Simulation summary

Within SevenNet-l3i5 (machine-learned potential), Br1 Cl1 H2 O2 Rb4 in #6 is found to have an isotropic shear modulus μ (Hill approximation) of 4.94 GPa, an isotropic Young's modulus in the Voigt–Reuss–Hill (VRH) scheme of 12.85 GPa, a polycrystalline Poisson's ratio ν (Hill average) of 0.299, a longitudinal sound velocity vl (polycrystalline) of 2.388 km/s, a polycrystalline transverse sound velocity of 1.278 km/s and a ΘD (elastic) of 141.7 K.

Ag1 Ca1 In1 Y1 in #216 was studied in PET-MAD-S 1.6 (machine-learned potential), where its isotropic shear modulus μ (Hill approximation) equals 27.68 GPa, its isotropic Young's modulus in the Voigt–Reuss–Hill (VRH) scheme equals 70.42 GPa, its elastic tensor component C11 equals 72.89 GPa, its elastic tensor component C12 equals 40.88 GPa, its elastic tensor component C44 equals 39.93 GPa and its polycrystalline Poisson's ratio ν (Hill average) equals 0.272.

Within PET-MAD-S 1.6 (machine-learned potential), ordered Cd0.2Zn0.8Se0.8Te0.2 in #44 is found to have an isotropic shear modulus μ (Hill approximation) of 24.68 GPa, an isotropic Young's modulus in the Voigt–Reuss–Hill (VRH) scheme of 64.33 GPa, a polycrystalline Poisson's ratio ν (Hill average) of 0.303, a longitudinal sound velocity vl (polycrystalline) of 4.010 km/s, a polycrystalline transverse sound velocity of 2.130 km/s and a ΘD (elastic) of 242.5 K.

Within PET-MAD-S 1.6+D3(BJ) (machine-learned potential), Ge2 O6 Sc1 Ta1 in #38 is found to have an isotropic shear modulus μ (Hill approximation) of 37.21 GPa, an isotropic Young's modulus in the Voigt–Reuss–Hill (VRH) scheme of 100.2 GPa, a polycrystalline Poisson's ratio ν (Hill average) of 0.347, a longitudinal sound velocity vl (polycrystalline) of 5.212 km/s, a polycrystalline transverse sound velocity of 2.522 km/s and a ΘD (elastic) of 356.5 K.

Ca1 O3 Pt1 in #63 was studied in PBEsol, where its isotropic shear modulus μ (Hill approximation) equals 75.27 GPa, its isotropic Young's modulus in the Voigt–Reuss–Hill (VRH) scheme equals 196.2 GPa, its polycrystalline Poisson's ratio ν (Hill average) equals 0.303, its longitudinal sound velocity vl (polycrystalline) equals 5.667 km/s and its polycrystalline transverse sound velocity equals 3.011 km/s.

Within r²SCAN, cubic perovskite potassium tantalate (relaxed from P4mm) is found to have an isotropic shear modulus μ (Hill approximation) of 134.9 GPa, an isotropic Young's modulus in the Voigt–Reuss–Hill (VRH) scheme of 333.5 GPa, an elastic tensor component C11 of 462.7 GPa, an elastic tensor component C12 of 83.94 GPa and an elastic tensor component C44 of 107.3 GPa. Measurements on KTaO3 (Pm-3m) find a shear modulus of 124 GPa, a Young's modulus of 316 GPa, a C11 of 393.6 GPa, a C12 of 102.7 GPa (cubic perovskite, single crystal, Brillouin scattering) and a C44 of 99 GPa (cubic perovskite, single crystal, Brillouin scattering).

ordered InP0.8Sb0.2 in #8 was studied in PBEsol, where its isotropic shear modulus μ (Hill approximation) equals 29.10 GPa, its isotropic Young's modulus in the Voigt–Reuss–Hill (VRH) scheme equals 75.20 GPa, its polycrystalline Poisson's ratio ν (Hill average) equals 0.292, its hardness (Vickers, empirical estimate) equals 4.394 GPa, its longitudinal sound velocity vl (polycrystalline) equals 4.434 km/s and its polycrystalline transverse sound velocity equals 2.403 km/s.

ordered Zn2Ta0.5Nb0.5N3 in #5 was studied in PBEsol, where its isotropic shear modulus μ (Hill approximation) equals 56.17 GPa, its isotropic Young's modulus in the Voigt–Reuss–Hill (VRH) scheme equals 151.5 GPa, its polycrystalline Poisson's ratio ν (Hill average) equals 0.349, its longitudinal sound velocity vl (polycrystalline) equals 5.875 km/s and its polycrystalline transverse sound velocity equals 2.832 km/s.

Br5 Cs4 Tl1 in #79 was studied in MACE-MPA-0 (machine-learned potential), where its isotropic shear modulus μ (Hill approximation) equals 4.69 GPa, its isotropic Young's modulus in the Voigt–Reuss–Hill (VRH) scheme equals 12.07 GPa, its elastic tensor component C11 equals 20.48 GPa, its elastic tensor component C12 equals 6.27 GPa, its elastic tensor component C13 equals 3.75 GPa and its elastic tensor component C33 equals 17.62 GPa.

Al1 Cu1 Fe1 Mo1 in #99 was studied in SevenNet-0 (machine-learned potential) (remark: doubtful: it relaxed to a cell whose proportions differ from the given one's by over 8%), where its isotropic shear modulus μ (Hill approximation) equals 51.57 GPa, its isotropic Young's modulus in the Voigt–Reuss–Hill (VRH) scheme equals 141.8 GPa, its elastic tensor component C11 equals 220.4 GPa, its elastic tensor component C12 equals 170.7 GPa, its elastic tensor component C13 equals 173.6 GPa and its elastic tensor component C33 equals 226.1 GPa.

LaAuZn2Sn in I4mm was studied in SevenNet-l3i5 (machine-learned potential), where its isotropic shear modulus μ (Hill approximation) equals 13.29 GPa, its isotropic Young's modulus in the Voigt–Reuss–Hill (VRH) scheme equals 37.34 GPa, its elastic tensor component C11 equals 80.26 GPa, its elastic tensor component C12 equals 46.15 GPa, its elastic tensor component C13 equals 64.43 GPa and its elastic tensor component C33 equals 103.0 GPa.

Ca3AgGa2 in P4/mmm was studied in MACE-MPA-0 (machine-learned potential), where its isotropic shear modulus μ (Hill approximation) equals 24.15 GPa, its isotropic Young's modulus in the Voigt–Reuss–Hill (VRH) scheme equals 58.51 GPa, its elastic tensor component C11 equals 58.65 GPa, its elastic tensor component C12 equals 20.28 GPa, its elastic tensor component C13 equals 23.01 GPa and its elastic tensor component C33 equals 53.93 GPa.

ZrSiS in P4/nmm was studied in PET-OMAD-S (machine-learned potential), where its isotropic shear modulus μ (Hill approximation) equals 84.26 GPa, its isotropic Young's modulus in the Voigt–Reuss–Hill (VRH) scheme equals 208.0 GPa, its elastic tensor component C11 equals 240.3 GPa, its elastic tensor component C12 equals 93.53 GPa, its elastic tensor component C13 equals 73.87 GPa and its elastic tensor component C33 equals 216.1 GPa.

Co1 Ir2 Ta1 in #119 was studied in MACE-MPA-0 (machine-learned potential), where its isotropic shear modulus μ (Hill approximation) equals 143.8 GPa, its isotropic Young's modulus in the Voigt–Reuss–Hill (VRH) scheme equals 367.6 GPa, its elastic tensor component C11 equals 426.9 GPa, its elastic tensor component C12 equals 235.0 GPa, its elastic tensor component C13 equals 188.6 GPa and its elastic tensor component C33 equals 414.4 GPa.

Within SevenNet-0 (machine-learned potential), Ag2Ge4Sb5As in Cm is found to have an isotropic shear modulus μ (Hill approximation) of 4.75 GPa, an isotropic Young's modulus in the Voigt–Reuss–Hill (VRH) scheme of 13.74 GPa, a polycrystalline Poisson's ratio ν (Hill average) of 0.445, a longitudinal sound velocity vl (polycrystalline) of 2.965 km/s, a polycrystalline transverse sound velocity of 0.932 km/s and a ΘD (elastic) of 101.6 K.

Pt2 S2 Se4 Zr1 in #8 was studied in rVV10, where its isotropic shear modulus μ (Hill approximation) equals 21.93 GPa, its isotropic Young's modulus in the Voigt–Reuss–Hill (VRH) scheme equals 55.87 GPa, its polycrystalline Poisson's ratio ν (Hill average) equals 0.274 and its orientationally averaged effective hole mass (harmonic average) equals 0.571 mₑ.